Simulation summary

With LC-ωPBE, we obtain for tetragonal In3AuAs2Te2 (space group P-4m2) a calculated smallest direct gap of 4.292 eV.
With HISS+SOC, we obtain for orthorhombic CdCa2AsSb (space group Cmc21) (constrained to the Ca2MgAsSb lattice) a calculated smallest direct gap of 1.450 eV.
With HSE06 hybrid DFT, we obtain for triclinic Ga2AgCuSe2Te2 (space group P1) (constrained to the CuAgAl2Se2Te2 lattice) a calculated smallest direct gap of 1.242 eV.
With HSE06+D3(BJ), we obtain for monoclinic Pt2ZrS2Se4 (space group C2/m) a calculated smallest direct gap of 1.130 eV, a hole mass (harmonic mean over directions) of 0.390 m_e, a shear modulus (Hill average) of 29.54 GPa, a Young's modulus (Hill average) of 73.99 GPa and a Poisson's ratio (Hill average) of 0.252.
Calculations on hexagonal AlB2N3 (space group P63mc) with MVS yield a calculated smallest direct gap of 5.907 eV.
With DD-r2SCANH, we obtain for rhombohedral Zn3S2Se (space group R3m) a calculated smallest direct gap of 3.098 eV.
With r2SCAN meta-GGA, we obtain for KNaMg2Sn4O10F2 (space group C2/m) a calculated smallest direct gap of 2.594 eV.
Calculations on orthorhombic Zn5S3SeTe (space group Imm2) with DD-RSH-CAM yield a calculated smallest direct gap of 2.605 eV.
Calculations on trigonal Zn2Cd4SSe5 (space group P3m1) with HSE06 hybrid DFT yield a calculated smallest direct gap of 1.680 eV.
Calculations on tetragonal MgCaS2 (space group P4/mmm) with DFT (PBEsol) yield a calculated smallest direct gap of 2.291 eV.
With DFT (PBEsol), we obtain for rhombohedral RhCsSe2 (space group R-3m) a calculated smallest direct gap of 0.868 eV.
Calculations on chalcopyrite BeSiN2 (space group I-42d) (-1% biaxial strain in the (110) plane) with DFT (PBEsol) yield a calculated smallest direct gap of 3.322 eV.
With DFT (PBEsol), we obtain for monoclinic CdMg2O3 (space group C2/c) a calculated smallest direct gap of 1.745 eV.
With DD-PBE0+SOC, we obtain for tetragonal La3O4Br (space group P4/mmm) a calculated smallest direct gap of 4.802 eV.
Experiment gives TiCaO3 (orthorhombic perovskite, Pnma) a smallest direct gap of 3.5 eV (Gamma-Gamma, approximate). Calculations on orthorhombic TiCaO3 (space group Imma) with evGW0@r2SCAN yield a calculated smallest direct gap of 4.380 eV.
With PBEsol0, we obtain for orthorhombic Zn3MgSTe3 (space group Amm2) a calculated smallest direct gap of 2.028 eV.
In the lab, unstrained CdP2 (P43212) shows a band gap of 2.02 eV (single crystal, 293 K). Calculations on orthorhombic CdP2 (-1% [010] uniaxial strain) with r2SCAN meta-GGA yield a calculated smallest direct gap of 1.968 eV.
With HSE06 hybrid DFT, we obtain for tetragonal In5P4Sb (space group I-4m2) (-2% equibiaxial strain in (001)) a calculated smallest direct gap of 0.717 eV.
In experiments on unstrained CrSi2 (P6222), the smallest direct gap is 0.67 eV (optical absorption). Calculations on hexagonal CrSi2 (-3% equibiaxial strain in (0001)) with HSE06 hybrid DFT yield a calculated smallest direct gap of 1.742 eV, an energy relative to the unstrained cell of 34.32 meV/atom and a mean in-plane stress, positive in tension of -17.02 GPa.
With HSE06 hybrid DFT, we obtain for orthorhombic Hf2N2Se (space group Immm) (constrained to the Hf2N2S lattice) a calculated smallest direct gap of 2.908 eV.
Calculations on B2NP (space group R3m) with HSE06 hybrid DFT yield a calculated smallest direct gap of 2.280 eV.
Calculations on hexagonal SrCa2Br6 (space group P-62m) with r2SCAN+SOC yield a calculated smallest direct gap of 4.327 eV.
With DFT-LDA, we obtain for monoclinic Ag2La2Ba2SeS5 (space group Cm) a calculated smallest direct gap of 1.110 eV.
Calculations on tetragonal CdKRbTe2 (space group I-4m2) with mBEEF yield a calculated smallest direct gap of 1.091 eV.